TiAg (P4/nmm): calculated and measured properties

Lattice constant c. Calculations give 6.292 Å with DFT-PBEsol and 7.937 Å with DFT (LDA). Experiment gives 8.14 Å (B11) and 8.15 Å (γCuTi type (B11), converted to the accepted unit cell).

Lattice constant a. Calculations give 3.227 Å with DFT-PBEsol and 2.841 Å with DFT (LDA). Experiment gives 2.903 Å.

Melting point. Calculations give 1299 K with DFT-PBEsol. Experiment gives 1020 °C, or 1293 K (γTiCu type, incongruent, peritectic).